(110) ordered Hf0.5Ti0.5N surface [P4/mmm], film thickness 4.4 Å | DFT-PBEsol | surface energy: 1.63 J m-2
CdPdO2 [Pmna], (110) surface, 3.5 Å film | HSEsol | electron affinity χ: 4.60 eV
Co2PtSi6 [Immm], neutral platinum self-interstitial, 36-atom supercell | DFT-r2SCAN | electronic density of states near the Fermi level (within about 0.4 eV): 0.207 states/eV per atom
silica [P1], neutral missing oxygen atom (site 4 of 8), 24-atom supercell | DFT-PBEsol | average outward displacement of the defect's nearest neighbors: -0.211 angstrom | largest atomic shift in the host crystal: 0.402 angstrom
(11-20) Al2GaSb3 surface [P3m1], film thickness 6.5 Å | r²SCAN+rVV10 | IP: 5.01 eV
PbSnCa4O8 [P2/m] | DFT-PBEsol | calculated band gap: 1.90 eV
ordered Mo0.5W0.5Se2 [P-3m1], antimony at the molybdenum position, 25% Sb-doped | DFT-PBE (remark: doubtful) | M_tot per cell: 0.000 μB | largest on-site spin moment: 0.000 μB
Pb2SSe [P4/mmm], (110) surface, 9.0 Å film | DFT (LDA) | IP: 4.59 eV
rock-salt NbC [Fm-3m], (001) surface, 9.0 Å film | DFT-PBEsol | electronic density of states near the Fermi level (within about 0.2 eV): 0.393 states/eV per atom
TaNbAl6 [C2/m], (010) surface, 5.7 Å film | DFT-PBEsol | calculated band gap: 0.00 eV
GaAl2InP4 [Cm] | DFT-PBE | effective mass of electrons: 0.22 m_e
Ti2PbBaO6 [Imm2] | DFT-PBE | volume per atom: 13.3 A^3/atom
ZnCdSSe [P3m1], iodine at the sulfur position, (0001) biaxial strain ε∥ = -1% (ordered-cell indexing), 1 of 9 sublattice sites | PBE+D3 | calculated max. energy gap near EF: 0.914 eV | calculated HOMO-LUMO gap: 0.000 eV; vs measured: Cd0.5Zn0.5S0.5Se0.5 (wurtzite, P63mc): band gap 2.45 eV (film, 300 K, optical transmission)
Hg2AsI [R3m], (11-20) surface, 6.8 Å film | PET-OMAD-S (machine-learned potential) | surface energy: 0.09 J m-2
perovskite potassium zinc fluoride [Pm-3m], neutral missing potassium atom, 35-atom supercell | PBEsol0 | calculated max. energy gap near EF: 6.525 eV | calculated HOMO-LUMO gap: 0.000 eV
alpha-GeSe [Pnma], sheet, 1 layer | DFT-PBEsol | calculated minimum direct band gap: 1.097 eV; vs measured: GeSe (Pnma): smallest direct gap 1.52 eV (nanostructure, 4 layers, diffuse reflectance)
Bi6Te5SSe3, sheet | PBEsol+D3(BJ) | E_f: -0.15 eV per atom
Nb4Ta2C3N3 [P3m1], silicon at the carbon position (site 3 of 3), 16.7% Si-doped | DFT-PBEsol | electronic density of states near the Fermi level (within about 0.4 eV): 0.427 states/eV per atom
Ta [Im-3m], In substituting for Ta, 1 in 32 | DFT-r2SCAN | electronic density of states near the Fermi level (within about 0.4 eV): 1.145 states/eV per atom
CdSrNa2Sb2 [Pmc21], neutral missing antimony atom (next to 2 Cd, 6 Na and 1 Sr), supercell size: 24 atoms, reference: pure elements | AM05 (remark: doubtful: it includes the strain energy of another functional's geometry) | formation enthalpy: 1.93 eV
(001) face-centered cubic iridium surface, film thickness 5.8 Å | PBE+rVV10L (remark: doubtful: it includes the strain energy of another functional's geometry) | surface energy: 3.29 J m-2
PbMgSeTe [R3m] | DFT-PBE | ΘD (elastic): 207.1 K
ZnCd2S2Se [I-4m2] | DFT-PBEsol | unit-cell parameter a: 4.050 angstrom | lattice parameter c: 17.44 angstrom | density ρ: 5.032 g/cm^3 | mean nearest-neighbour distance: 2.455 angstrom | minimum atomic pair distance r_min: 2.360 angstrom
ordered Si2.5Ge0.5N4 [Pm] | DFT-r2SCAN | ΔE_mix vs. P63/m Ge3N4 and P63/m Si3N4: 10.57 meV per atom
(010) PtSeTe surface [Cm], film thickness 7.8 Å | rev-vdW-DF2 | calculated band gap: 0.00 eV
(11-20) ordered In0.5Al0.5Sb surface [P3m1], film thickness 8.9 Å | DFT-PBEsol | IP: 4.92 eV
Sc2InAlN4 [Pmmm] | MACE-MPA-0 (machine-learned potential) | E_f: -1.13 eV per atom
(001) perovskite magnesium metagermanate surface [Pnma], film thickness 5.0 Å | DFT-r2SCAN | mean nearest-neighbour distance: 1.860 angstrom | extent of the slab's atomic coordinates along the surface normal: 4.152 angstrom | minimum atomic pair distance r_min: 1.754 angstrom
ReTaS4 [Pm] | DFT (LDA) | calculated band gap: 0.52 eV
Hg2ZnMgTe4 [I-4] | DFT-PBEsol | volume per atom: 32.4 A^3/atom
TaAsP [C2/m] | PET-OMAD-S (machine-learned potential) | E_f: -0.64 eV per atom
theta-TaN [P-6m2], (11-20) surface, 7.3 Å film | DFT (LDA) (remark: doubtful: it includes the strain energy of another functional's geometry) | surface energy: 3.87 J m-2